Simulation summary

Ag2 K1 Sb2 Sr1 (P$\bar{3}$m1, #164); r2SCAN meta-GGA; magnetic moment: 0.0 μB/atom
Ba1 Nb1 O6 Ta1 (P$\bar{3}$, #147); r2SCANh; calculated band gap: 5.2 eV
Nb2CuZn3 (P63/mmc); r2SCAN meta-GGA; density: 8.53 g/cm³; energy above competing phases: 22 meV/atom; cohesive energy: 3.67 eV/atom; states at Fermi level: 0.76 per eV per atom
cadmium thioaluminate (CdAl$_2$S$_4$) (Pc, #7); r2SCAN meta-GGA; calculated band gap: 3.4 eV [measured: CdAl2S4 (tetragonal, I-4): band gap 4.2 eV (approximate)]
Mg3 N1 O3 Ti1 (P4/mmm, #123); r2SCAN meta-GGA; bulk modulus: 191 GPa
Mg1 Ni2 O4 (I4$_1$/amd, #141); r2SCAN+U; free path beyond which half of the heat is carried at 300 K by the Boltzmann equation in r2SCAN+U: 78.5 nm; share of the heat-carrying phonons' scattering that is by four-phonon collisions at 300 K by the Boltzmann equation in r2SCAN+U: 2.3 %
Fe1 O16 Ta1 Ti6 (C2/m, #12); r2SCAN+U; lowest optical vibration at Γ: 55 cm⁻¹
Al2 Ga1 P3 (Cc, #9), (010)-oriented surface; r2SCAN meta-GGA; surface energy: 1.0 J/m2
Cl6 K1 Na1 Sn2 (R3, #146); r2SCAN+rVV10; largest coupling of a longitudinal thickness vibration: 25.4 %; largest longitudinal piezoelectric stress coefficient: 0.78 C/m²; largest transverse coefficient e31,f of a clamped film: 0.79 C/m²; largest harvesting figure e31,f²/ε: 4.4 GPa; hydrostatic piezoelectric coefficient: 19.8 pC/N; largest coupling of a shear thickness vibration: 41.1 %
Hg1 Mg2 Te3 (Cc, #9); r2SCAN+rVV10; density: 5.17 g/cm³; energy above competing phases: 12 meV/atom; cohesive energy: 2.71 eV/atom
barium orthotitanate (Ba$_2$TiO$_4$) (P2$_1$/c, #14), temperature: 300; Boltzmann equation in the hybrid HSE06; mean lattice thermal conductivity at 300 K by the Boltzmann equation in HSE06: 1.10 W/(m K); lattice thermal conductivity in its worst direction at 300 K by the Boltzmann equation in HSE06: 0.95 W/(m K); ratio of the best direction's lattice thermal conductivity to the worst's at 300 K by the Boltzmann equation in HSE06: 1.38; mean width of the phonons, as a share of their frequency, in HSE06 at 300 K: 5.7 %; share of the lattice thermal conductivity that is tunnelling between modes at 300 K by the Boltzmann equation in HSE06: 34.62 %
Na2AgAuS2 (C2/m); r2SCANh; formation energy: -0.8 eV/atom
Al1 Ga4 In1 N6 (Pmm2, #25), carriers: holes; PBEsol, with HSE06's band energies; hole mobility from full matrix elements, along the best axis: 200 cm²/(V s); weighted hole mobility, the mobility times the density-of-states mass to the power 3/2: 190 cm²/(V s); momentum relaxation time of holes: 36 fs; size of the Seebeck coefficient with 10¹⁸ holes per cm³, by that model: 490 μV/K; acoustic phonons' share of the holes' resistance, to the nearest 5%: 5 %; holes' density-of-states mass on HSE06's bands: 1.73 mₑ
Au3TaTe4 (P-43m), temperature: 300, bands: hse06, carriers: holes, doping: 19; phonons at Γ and the response to a field (r2SCAN+rVV10); static permittivity, as AMSET was given it: 10.6; polar phonon's effective energy: 9 meV
GeSi3 (Pna21), (010) surface; r2SCAN meta-GGA; surface energy: 1.3 J/m2
rocksalt tin telluride; r2SCAN+rVV10; plasmonic quality −ε1/ε2 at 350 nm: 1.71; reflectance at 350 nm: 76 %; contrast of the reflectance between polarisations at 350 nm: 0 points
B1 Be1 Ga1 (F$\bar{4}$3m, #216), temperature: 300, mass of: Be, mass: 2.0; Boltzmann equation in PET-MAD, on a structure that the potential relaxed and DFT didn't, with Be's mass set to 2; share of the lattice thermal conductivity that is tunnelling between modes at 300 K by the Boltzmann equation in a learned potential, with one element's mass changed: 0.64 %; share of the heat-carrying phonons' scattering that is by four-phonon collisions at 300 K by the Boltzmann equation in a learned potential, with one element's mass changed: 7.2 %; free path beyond which half of the heat is carried at 300 K by the Boltzmann equation in a learned potential, with one element's mass changed: 120.8 nm; lattice thermal conductivity along a at 300 K by the Boltzmann equation in a learned potential, with one element's mass changed: 38.78 W/(m K); lattice thermal conductivity along b at 300 K by the Boltzmann equation in a learned potential, with one element's mass changed: 38.78 W/(m K); lattice thermal conductivity along c at 300 K by the Boltzmann equation in a learned potential, with one element's mass changed: 38.78 W/(m K)
Fe1 Ni1 Sn2 Ti2 (P$\bar{4}$m2, #115); r2SCAN meta-GGA; formation energy: -0.3 eV/atom
germanium dioxide (GeO$_2$) (P2/m, #10), (100)-oriented surface; r2SCAN meta-GGA; surface energy: 1.0 J/m2
potassium cuprate(III) (KCuO$_2$) (Pmmm, #47); r2SCAN meta-GGA; volume: 14 Å³/atom [measured: KCuO2 (Cmcm): volume 17.33 Å³/atom (diffraction)]
Re2 Ta2 V1 (P4/mmm, #123); DFT (PBEsol); resistivity at 300 K of a square wire 8 nm wide, with spin-orbit coupling: 23.0 μΩ cm
ReRuB4 (P-6m2); r2SCAN, with independent particles; film's extinction coefficient k at 248 nm: 2.35; film's refractive index n at 248 nm: 2.97
Ba1 O12 W6 (R$\bar{3}$, #148), temperature: 300, grain: 50, mass of: Ba, mass: 24.0; Boltzmann equation in r2SCAN, with Ba's mass set to 24; mean lattice thermal conductivity at 300 K by the Boltzmann equation in r2SCAN, with one element's mass changed: 6.04 W/(m K); lattice thermal conductivity in its best direction at 300 K by the Boltzmann equation in r2SCAN, with one element's mass changed: 7.88 W/(m K); lattice thermal conductivity in its worst direction at 300 K by the Boltzmann equation in r2SCAN, with one element's mass changed: 5.11 W/(m K); ratio of the best direction's lattice thermal conductivity to the worst's at 300 K by the Boltzmann equation in r2SCAN, with one element's mass changed: 1.54; mean lattice thermal conductivity with one isotope of each element at 300 K by the Boltzmann equation in r2SCAN, with one element's mass changed: 6.06 W/(m K); mean width of the phonons, as a share of their frequency, at 300 K by the Boltzmann equation in r2SCAN, with one element's mass changed: 1.39 %
praseodymium oxysulfide (Pr$_2$O$_2$S) (P6$_3$/mmc, #194); r2SCAN+rVV10; volume: 19 Å³/atom